First-principles data

[DFT-PBE] InGa2PAs2 (Imm2), (100) surface, 6.1 Å film (remark: doubtful: it includes the strain energy of another functional's geometry): surface energy = 0.58 J/m²
[PBE+D3(BJ)] CsPbICl2 (P4/mmm): mean electron mass = 0.18 electron masses
[PBE+D3(BJ)] S4Se5 (P1) (remark: doubtful: the cell and its end members may not have kept one structure): energy of mixing from Se and S in the P3221 structure = 32.80 meV/atom
[DFT-PBE] AlAsInP (Pm): lattice constant a = 5.834 Å, lattice constant b = 4.125 Å, lattice constant c = 12.36 Å
[DFT (LDA)] MgSn5O6 (Pm): calculated smallest direct gap = 1.867 eV
[PBE0@PBE] CdZnTe2 (R3m), (11-20) surface, 6.6 Å film: calculated band gap = 2.95 eV
[DFT (LDA)] AlN4Sc3 (R-3m), (11-20) face, d_slab = 6.3 Å: calculated band gap = 1.05 eV
[revPBE] WAl5 (P6322): density of states within about 0.4 eV of the Fermi level = 0.178 states/eV per atom
[PBE+D3(BJ)] Hg3SSeTe (P3m1), (11-20) face, d_slab = 8.9 Å (remark: doubtful: it includes the strain energy of another functional's geometry): surface energy = 0.24 J/m²
[DFT-r2SCAN] FeLaO3 (R-3c) (remark: doubtful: it includes the strain energy of another functional's geometry): energy of formation = -2.73 eV per atom [experiment: FeLaO3 (Pnma): formation enthalpy = -1351 kJ/mol (compiled experimental thermochemistry)]
[PBE+D3(BJ)] BiSb2ScTe6 (Pm), sheet, N = 2 layers: mean electron mass = 0.27 electron masses
[revPBE] BiBr2Cd2O4Y (Pm): volume = 23.4 Å³ per atom
[r2SCAN+D4] rhombohedral Bi (R-3m), (0001) face, d_slab = 15.5 Å: density of states within about 0.2 eV of the Fermi level = 0.100 states/eV per atom
[EAM (force field)] AgCoCu (P3m1), (11-20) face, d_slab = 4.0 Å (remark: not the ground state): surface energy = 1.50 J/m²
[HSE06@PBE] InO3Y (R32), N replacing O (site 1 of 2), substitution level 1/18: calculated gap between filled and empty levels = 1.995 eV, net spin moment of the cell = 1 μB, largest spin moment on one atom = 0.270 μB
[DFT-PBEsol] NbTa3 (Fm-3m): density = 14.97 g/cm³, mean distance to the nearest neighbour = 2.839 Å, lattice constant a = 6.558 Å, mean distance from Nb to its 8 nearest neighbours = 2.839 Å, mean distance from Ta to its 8 nearest neighbours = 2.839 Å
[PBE+D3(BJ)] Hf2S6Ti (C2/m), sheet, 1L: mean electron mass = 0.53 electron masses
[DFT-PBE] GeSb2Te4, neutral Te vacancy (next to 3 Ge and 3 Sb) in a sheet, periodic cell with 28 atoms (remark: doubtful): ionization potential = 5.19 eV
[DFT-r2SCAN] C2SiZr (P3m1), Sc replacing Zr (site 1 of 2), substitution level 1/8: substitution energy = 0.95 eV
[DFT-PBE] C3GeSi6Sn2 (Cm): longitudinal speed of sound in a polycrystal = 6.867 km/s, transverse speed of sound in a polycrystal = 4.136 km/s, elastic Debye temperature = 523.5 K
[revTPSS] Ge2O6Ti (C2), (001) face, d_slab = 11.7 Å: calculated smallest direct gap = 4.301 eV
[PET-OMAD-S (machine-learned potential)] C6Si3TaTi2 (P3m1): elastic constant C44 = 49.59 GPa, Poisson's ratio (Hill average) = 0.307
[PBE+D3(BJ)] GaInSSe (P63mc), sheet, N = 2 layers: electron affinity = 4.67 eV
[DFT-PBE] CdMnSe2 (R3m), (11-20) face, d_slab = 6.4 Å: net moment = 1.25 μB per atom